crystal  symmetry  system  experiment  functional  volume [Å³ per atom]
Rh2Ra  #227  -  -  r2SCAN meta-GGA  21.4
CaSbAsO6  P312  -  -  r2SCAN meta-GGA  12.4
Mg8Lu4H  #8  spin polarization neglected  -  r2SCAN meta-GGA  22.9
LiS  Fm-3m  -  -  DFT (PBE)  15.7
HfZrO4  P-1  -  -  r2SCAN meta-GGA  11.7
TbBi2O4Cl  P4/mmm  -  volume = 16.63 Å³/atom (diffraction)  r2SCAN meta-GGA  16.8
RbSiN2H  #29  -  -  r2SCAN+rVV10  12.6
OsThSi  #62  -  -  r2SCAN meta-GGA  19.2
Zn2Pt3Ac  #191  -  -  DFT (PBE)  18.9
SnAlBa3F5  #160  -  -  r2SCAN meta-GGA  22.3
OsPBr  P21/c  -  -  r2SCAN+rVV10  19.4
Cs4Sb2O5  #38  -  -  r2SCAN meta-GGA  28.2
YAgTe2  P-421m  -  -  r2SCAN meta-GGA  29.9
Li4Rb2O3  #139  -  -  r2SCAN+rVV10  12.6
IrThTe  #129  -  -  r2SCAN+rVV10  25.7
Bi2SrNaO6  #26  -  -  DFT (PBEsol)  14.3
LiPt2  Fd-3m  -  volume = 18.29 Å³/atom (diffraction)  DFT (PBE)  17.1
Bi2TlCl7  #2  -  -  r2SCAN+rVV10  28.5
Au4Y3Na2  #139  -  -  r2SCAN+rVV10  23.6
WTaSi4  #65  -  -  r2SCAN meta-GGA  13.9
NaAlH4  I41/a  -  volume = 11.92 Å³/atom (diffraction)  rev-vdW-DF2  11.4
Al8Ni12Si4H  #1  spin polarization neglected  -  r2SCAN meta-GGA  11.0
Ba2ThP2  P-3m1  -  -  r2SCAN+rVV10  36.8
LiPt3P  P-62m  -  -  r2SCAN meta-GGA  15.5
SnNiLaGe2  #107  -  -  r2SCAN meta-GGA  20.6
AlB  #63  -  -  r2SCAN meta-GGA  9.9
Li3SO4Cl  #129  -  -  r2SCAN meta-GGA  11.1
NaLu2Os  Fm-3m  -  -  r2SCAN+rVV10  20.4
CaCo2O4  P21/m  -  -  DFT (PBEsol)  10.5
ZnCs2O2  #14  -  -  r2SCAN meta-GGA  24.4
ZnCuNi  #12  -  -  r2SCAN meta-GGA  11.6
RbBO2  #167  -  volume = 16.12 Å³/atom (293 K, diffraction)  r2SCAN meta-GGA  16.1